Simulation summary

According to PET-OMat-S (machine-learned potential), CdSnZn2Te4 [I-4, #82] (uniaxially strained by +1.5% along [001]) has a cell volume per atom of 35.3 Å^3/atom.
At the MACE-MPA-0 (machine-learned potential) level, Cd2Si2PSb3 [C2, #5] shows a GH of 15.21 GPa, a Young's modulus (Voigt–Reuss–Hill average) of 41.00 GPa, a Hill-averaged Poisson ratio of 0.348, a longitudinal sound speed in the polycrystalline material of 3.632 km s⁻¹, a polycrystalline shear wave velocity of 1.753 km s⁻¹ and an elastic Debye temperature θD of 192.3 K.
At the TPSS level, MgHg2MnTe4 [P-4m2, #115] (remark: not the ground state; doubtful: it includes the strain energy of another functional's geometry) shows a formation energy per atom of -0.31 eV/atom.
According to SOGGA, MgMoPt6 [P4/mmm, #123] has a cell volume per atom of 14.8 Å^3/atom.
According to r²SCAN, SrAu2Zn2 [Fmmm, #69] has a cell volume per atom of 21.3 Å^3/atom.
According to HSE, TiOsGa2 [F-43m, #216] (keeping the TiOsAl2 lattice) has a calculated E_gap of 0.00 eV.
According to MS1, Ti7AlN2 [Fm-3m, #225] has a calculated E_gap of 0.00 eV.
At the GGA-PBEsol level, B4N2PAs [Pmm2, #25] shows a formation energy per atom of -0.17 eV/atom.
At the GGA-PBEsol level, Li2MgPbSe3S [P1] shows a formation energy per atom of -0.83 eV/atom.
At the GGA-PBEsol level, Pb4SSe2Te [P4/mmm, #123] shows a cell volume per atom of 29.1 Å^3/atom.
At the GGA-PBEsol level, MgZn4Se3Te2 [R3m] (-1% biaxial strain in the (0001) plane) (remark: without LO-TO splitting) shows a highest optical phonon frequency at Γ of 316 1/cm.
At the HSE12s level, B8 aluminum phosphide (under an applied pressure of 8 GPa) shows a lowest zone-centre optic mode frequency (negative when imaginary) of 221.5 1/cm.
According to HISS, CdHg3Te4 [R3m, #160] (under an applied pressure of 1.5 GPa) has a calculated min. direct gap of 0.643 eV.
At the GGA-PBEsol level, K2Li2SSe [P4mm, #99] shows a cell volume per atom of 22.4 Å^3/atom.
At the vdW-DF2 level, Li2TaNb5O16 [P1, #1] shows a cell volume per atom of 12.3 Å^3/atom.
According to HSE, Ti3ZrC4 [P-6m2, #187] (keeping the Hf3ZrC4 lattice) has a DOS within ~0.2 eV of EF of 0.206 states/eV per atom.
According to PET-OMat-S (machine-learned potential), Cd2ZnSe2Te [I-4m2] (remark: without LO-TO splitting) has a highest optical phonon frequency at Γ of 182 1/cm.
According to GGA-PBEsol, Fr2CuAgO4 [Amm2, #38] (remark: doubtful) has a hole effective mass (harmonic mean over directions) of 2.818 m_0.
At the HSE level, SiCN2 [Pmn2_1, #31] (+3% biaxial strain parallel to (001), zero out-of-plane strain) shows a calculated E_gap of 2.75 eV.
According to r2SCAN+rVV10, SnHgSeTe [Pmc2_1, #26] has a K0 of 32 GPa.
According to PET-MAD-S 1.6 (machine-learned potential), calcium zirconate [Pm-3m, #221] (keeping the CaGeO3 lattice) (remark: without LO-TO splitting) has a highest optical phonon frequency at Γ of 1059 1/cm.
At the r²SCAN level, hexagonal cadmium selenide shows a cell volume per atom of 28.9 Å^3/atom. Experiment gives it a volume of 28.05 Å³/atom (diffraction).
According to rVV10, NbS2F2 [P-1, #2] (remark: without LO-TO splitting) has a highest optical phonon frequency at Γ of 556 1/cm.
At the GGA-PBEsol level, NaRuF6 [R-3, #148] (remark: doubtful: it relaxed to a cell whose proportions differ from the given one's by over 8%) shows a lowest zone-centre optic mode frequency (negative when imaginary) of 41.64 1/cm.